First-principles data

r2SCAN run on CdInV2O6 (space group Pmn21) finished: largest atomic moment = 1.14 μB, magnetisation = 0.00 T, size of the spin polarisation at Fermi level = 0.0 %, lead of parallel spins over the best other order = -6 meV per magnetic atom
r2SCAN run on Mn3Co2RhAs3 (space group Amm2) finished: largest atomic moment = 3.80 μB, magnetisation = 0.91 T, size of the spin polarisation at Fermi level = 22 %
r2SCAN+rVV10 run on BaMnSbAs (space group Imm2) finished: largest atomic moment = 4.04 μB, magnetisation = 0.00 T, lead of parallel spins over the best other order = -396 meV per magnetic atom
r2SCANh run on Fe2O(AsO4) (space group I41/amd) finished: largest atomic moment = 3.80 μB, magnetisation = 0.00 T, lead of parallel spins over the best other order = -42 meV per magnetic atom
r2SCAN+U run on KMnWF6 (space group R3) finished: largest atomic moment = 4.26 μB, magnetisation = 0.16 T, lead of parallel spins over the best other order = -6 meV per magnetic atom
r2SCAN run on KMnFeS3 (space group C2221) finished: largest atomic moment = 3.54 μB, magnetisation = 0.00 T, lead of parallel spins over the best other order = -573 meV per magnetic atom
r2SCAN+U run on LiNbO3-type FeInO3 (space group R3c) finished: largest atomic moment = 3.93 μB, magnetisation = 0.00 T, lead of parallel spins over the best other order = -162 meV per magnetic atom
r2SCAN run on LaMnRuGe2 (space group P4/nmm) finished: largest atomic moment = 3.82 μB, magnetisation = 0.00 T, size of the spin polarisation at Fermi level = 0.0 %, lead of parallel spins over the best other order = -213 meV per magnetic atom
r2SCAN+U run on Cu2Ni2PdF10 (space group P21/c) finished: largest atomic moment = 1.73 μB, magnetisation = 0.00 T, lead of parallel spins over the best other order = -35 meV per magnetic atom
r2SCAN run on Y11Sc2Ni6 (space group Cm) finished: largest atomic moment = 0.99 μB, magnetisation = 0.06 T, size of the spin polarisation at Fermi level = 38 %, lead of parallel spins over the best other order = 14 meV per magnetic atom
PBE run on Gd2YO3Cl3 (space group Pmmn) finished: largest atomic moment = 6.79 μB, magnetisation = 0.00 T, lead of parallel spins over the best other order = -4 meV per magnetic atom
r2SCAN run on Y2Co15Ni2 (space group C2/m) finished: largest atomic moment = 1.97 μB, magnetisation = 1.29 T, size of the spin polarisation at Fermi level = 62 %, lead of parallel spins over the best other order = 97 meV per magnetic atom
r2SCAN run on CrFeAlB2 (space group Cmcm) (remark: the magnetic order is undecided) finished: largest atomic moment = 1.72 μB, magnetisation = 0.25 T, size of the spin polarisation at Fermi level = 61 %
r2SCAN run on CuFe5O8 (space group R-3m) finished: largest atomic moment = 3.73 μB, magnetisation = 0.40 T, size of the spin polarisation at Fermi level = 100 %, lead of parallel spins over the best other order = -322.4 meV per magnetic atom; vs expt.: Cu0.5Fe2.5O4 (alloy, Fd-3m): saturation moment per atom 0.7 μB (saturation magnetization at 10 K)
PBE run on half-Heusler UNiSn finished: largest atomic moment = 1.83 μB, magnetisation = 0.36 T, size of the spin polarisation at Fermi level = 99 %, lead of parallel spins over the best other order = 12.3 meV per magnetic atom
r2SCAN+U run on TlMnF4 (space group C2/c) (remark: the magnetic order is undecided) finished: largest atomic moment = 3.30 μB, magnetisation = 0.51 T, lead of parallel spins over the best other order = 0.0 meV per magnetic atom; vs expt.: TlMnF4 (phase not stated): ordered moment 3.13 μB (for Mn, 1.34 K, neutron powder diffraction)